First-principles data

Within PBEsol, copper scandium oxide (P-6m2) is found to have a volume of 12 Å³ per atom. Experimentally, CuScO2 (P63/mmc) has a volume of 12.79 Å³/atom (300 K, diffraction).
Within PBE, Al3GaSb4 (P-43m) (+2% biaxial strain in the (001) plane, other dimensions held) is found to have an energy relative to the unstrained cell of 7.937 meV/atom and a mean in-plane stress, positive in tension of 1.996 GPa.
AlB5N6 (R32) was studied in PBE+D3(BJ), where its mean electron mass equals 1.03 electron masses.
Ba2CaMoO6 (Fm-3m) was studied in PBEsol, where its volume equals 15 Å³ per atom. Experimentally, it has a volume of 14.71 Å³/atom (diffraction).
Within WC, HfVN2 (P-6m2) is found to have a density of states within about 0.2 eV of the Fermi level of 0.436 states/eV per atom and a mean Fermi velocity of 3.324 10⁵ m/s.
Within PET-OMat-S (machine-learned potential), AlSc4N5 (R-3m) is found to have a bulk modulus of 199 GPa.
LuYIn4Ga2 (Pmm2) ((001) biaxial strain, ε∥ = +3%, ε⊥ = 0) was studied in PBE, where its density of states within about 0.2 eV of the Fermi level equals 0.415 states/eV per atom.
Within LDA (VWN), RhPt (R-3m) (biaxial ε∥ = -4.5%, (10-10) plane) is found to have a density of states within about 0.2 eV of the Fermi level of 1.446 states/eV per atom and a mean Fermi velocity of 4.613 10⁵ m/s.
Mo3ReS4Se4 (P3m1) (biaxial ε∥ = -1.5%, (0001) plane) was studied in r²SCAN+rVV10, where its density of states within about 0.4 eV of the Fermi level equals 0.191 states/eV per atom, its spin polarisation near the Fermi level equals 47.70 % and its largest spin moment on one atom equals 0.751 μB.
InPb2VO6 (Amm2) was studied in LDA, where its volume equals 14 Å³ per atom.
In2MnFeO6 (P-6m2) was studied in CHGNet 0.3.0 (machine-learned potential), where its shear modulus (Hill average) equals 49.35 GPa, its Young's modulus (Hill average) equals 132.2 GPa, its elastic constant C11 equals 201.2 GPa, its elastic constant C12 equals 122.9 GPa, its elastic constant C13 equals 99.49 GPa and its elastic constant C33 equals 196.3 GPa.
Within LDA, Pb2HfTiO6 (P4mm) is found to have a density of 9.527 g/cm³, a mean distance to the nearest neighbour of 2.058 Å, a lattice constant a of 3.967 Å and a lattice constant c of 8.162 Å.
Within PET-MAD-S 1.6+D3(BJ) (machine-learned potential), Sn3S4Se2 (P3m1) is found to have a lowest optical phonon at the zone centre (negative if imaginary) of 22.89 cm⁻¹.
Within PET-OMAD-S (machine-learned potential), NaGaSeTe (P4/mmm) is found to have an energy of formation of -0.3 eV per atom.
Within PBE+rVV10L, RuFe (Cm) (+0.5% biaxial strain in the (001) plane) (remark: doubtful) is found to have a density of states within about 0.2 eV of the Fermi level of 1.461 states/eV per atom.
Within LAK, Ga2Pb (P-3m1) is found to have a volume of 26 Å³ per atom.